Simulation summary

crystal	space group	method	remark	result	experiment
VPtB	Cmcm	DFT (r2SCAN)	-	formation energy -0.67 eV atom⁻¹	-
4H-BaCrO₃	P6₃/mmc	a test of r2SCAN+U's magnetic order (no splitting calculated)	-	average altermagnetic spin splitting (HSE06) 0.000 eV	-
MnAu2F8	P21/c	r2SCAN+U	-	formation energy -1.71 eV atom⁻¹	-
KNa₃O₂	R-3m	r2SCAN+rVV10	-	average volume per atom 15.9 Å^3/atom	-
Na₃ScCl₆	P2₁/c	r2SCAN+rVV10	-	formation energy -2.30 eV atom⁻¹	-
LiFeSi₂O₆ pyroxene	C2/c	DFT-PBE	-	ρ_calc 3.25 g/cm3; energy above the convex hull of competing phases 48 meV atom⁻¹; cohesive energy 5.73 eV atom⁻¹	-
Y₂Os₃B₅	C2	DFT-PBE	-	formation energy -0.50 eV atom⁻¹	-
VNBr2	C2/m	HSE06+D3	-	formation energy -1.06 eV atom⁻¹	-
Fe7ZnC	I-4m2	DFT-PBE	-	maximum local moment m_max 2.78 μB; magnetization 1.77 T; abs(P(EF)) 42 %; magnetic energy difference ΔE = E_other − EFM (lowest-energy other order) 108 meV per magnetic atom	-
KErTe2	R-3m	hybrid DFT (HSE06)	4f levels left out	calculated electronic band gap 2.00 eV	-
FeBr₂	Pnnm	r2SCAN+U+rVV10	-	total magnetic moment per atom 0.00 μB per atom	FeBr2 (P-3m1): saturation moment per atom 1.416 μB (in a saturating field, 4.2 K, magnetization above the metamagnetic transition at 3.15 T)
Hg₂FeWO₆	C2/m	r2SCAN+U	-	maximum local moment m_max 3.61 μB; magnetization 0.00 T; magnetic energy difference ΔE = E_other − EFM (lowest-energy other order) -5 meV per magnetic atom	-
NaCdMoF₆	P312	r2SCAN+U	-	formation energy -2.73 eV atom⁻¹	-
Ca₇Al	Fm-3m	DFT-PBE	-	formation energy 0.05 eV atom⁻¹	-
CrRuBr₆	P2/c	r2SCAN+U+rVV10	-	ρ_calc 4.94 g/cm3	-
MnCo2Ga2	P-3m1	DFT-PBE	-	average volume per atom 13.6 Å^3/atom	-